formula, space group, system, lab value, method, remark, result
hexagonal close-packed zirconium, -, "(10-10) surface, slab thickness = 13.8 Å", "Zr (α (hcp), P63/mmc): mean surface energy 1.9 J/m²", MEAM (force field), -, specific surface energy 2.16 J m⁻²
pilsenite (Bi4Te3), -, "(11-20) surface, slab thickness = 6.7 Å", -, GGA-PBEsol, -, specific surface energy 0.46 J m⁻²
tin(IV) oxide, -, "(010) thin film, thickness ≈ 12 Å, Se substituted for the outermost O", -, GGA-PBE, -, electronic DOS in a window of about ±0.2 eV centered on the Fermi energy 0.084 states/eV per atom
InAuSe2, R3m, -, -, GGA-PBE, -, electronic DOS in a window of about ±0.2 eV centered on the Fermi energy 0.198 states/eV per atom; avg. Fermi velocity vF 3.351 10⁵ m/s
Al5Nb3, Pmmm, "Al-site Hg (site 1 of 4), sublattice concentration 1/20", -, SevenNet-l3i5 (machine-learned potential), -, substitution energy 0.97 eV
sulvanite-type copper tantalum selenide, -, "neutral Se vacancy, 32 atoms/cell", "undoped Cu3TaSe4 (P-43m): optical gap 2.35 eV (at an unstated temperature, by optical absorption)", r²SCAN, -, computed largest eigenvalue gap in the neighborhood of the Fermi level 1.518 eV; computed HOMO-LUMO gap 1.518 eV
ordered Sc0.4In0.2Ga0.4N, Imm2, -, -, SevenNet-0 (machine-learned potential), -, maximum phonon frequency at Γ (simulation cell) 559.8 1/cm
NaCl-type lutetium monobismuthide, -, "(001) surface, slab thickness = 9.2 Å", -, GGA-PBEsol, -, specific surface energy 0.61 J m⁻²
ordered Sn0.2Si0.3Ge0.5, Cm, -, -, rSCAN, doubtful: it includes the strain energy of another functional's geometry, formation energy 0.07 eV atom⁻¹
thorium diantimonide, P4/nmm, "(100) surface, slab thickness = 6.5 Å", -, r²SCAN, -, work function Φ 4.10 eV
KO3Cl phase II, R3m, "(11-20) surface, 14.3 Å film", -, r²SCAN+D3(BJ), -, specific surface energy 0.27 J m⁻²
AgSiF6, P-1, "freestanding sheet, 1L nanosheet", -, vdW-DF-cx, -, electronic DOS in a window of about ±0.2 eV centered on the Fermi energy 0.663 states/eV per atom
CoFeB2, Pmc21, "(010) surface, slab thickness = 11.7 Å", -, GGA-PBEsol, -, average nearest-neighbor distance 1.925 Å; slab thickness d between the centres of the outermost atoms 10.65 Å; minimum nearest-neighbour distance 1.708 Å
GaAl2InO6, Pm, -, -, GGA-PBEsol, -, enthalpy of mixing ΔH_mix from the Pm end members GaAl3O6 and GaIn3O6 -32.33 meV/atom
GeSi2N4, Pm, -, -, r²SCAN, -, cell length a 7.742 Å; b lattice parameter 2.963 Å; c-axis length 7.754 Å
Sb2SeTe2, R-3m, "sheet, 2 layers", "bulk Sb2SeTe2 (alloy, R-3m): band gap 0.38 eV (4.2 K, infrared transmission)", PBE+D3(BJ), -, computed band-gap energy 0.44 eV
tantalum(III) nitride, -, "(11-20) thin film, thickness ≈ 7 Å, W substituted for the outermost Ta", -, WC, -, computed band-gap energy 0.00 eV
NbScN2Br2, -, "N-site C (site 2 of 2) in a sheet, with 25% carbon", -, r²SCAN, "doubtful: the moment doesn't fit the electron count, so bands are partly filled on this k-mesh", M_tot per cell 0.760 Bohr magnetons; largest local magnetic moment (spin contribution) 0.257 Bohr magnetons
CoVSb, F-43m, "vanadium-site Ta, sublattice concentration 1/8", -, MACE-MPA-0 (machine-learned potential), -, substitution energy -0.07 eV
LaGe2NbO8, I-4m2, -, -, WC, -, CBM effective mass 2.40 m_e
Cu4ScY3, Im-3m, -, -, DFT-LDA, -, electronic DOS in a window of about ±0.4 eV centered on the Fermi energy 0.722 states/eV per atom
Al2CTe, R3m, "(11-20) surface, slab thickness = 7.3 Å", -, HSE, -, computed band-gap energy 1.49 eV
ordered Sc0.4In0.2Al0.1Ga0.3N, Cm, -, -, SevenNet-l3i5 (machine-learned potential), -, "Voigt–Reuss–Hill shear modulus 80.73 GPa; Young's modulus E in the Hill approximation 212.9 GPa; maximum phonon frequency at Γ (simulation cell) 666.2 1/cm; enthalpy of mixing ΔH_mix from the R-3m end members Sc2InAl2N5 and Sc2InGa2N5 2.663 meV/atom; νH 0.319; speed of sound (longitudinal, polycrystalline) 7.168 km/s"
Mo3Se5S, -, sheet, -, AM05, doubtful: it includes the strain energy of another functional's geometry, formation energy -0.75 eV atom⁻¹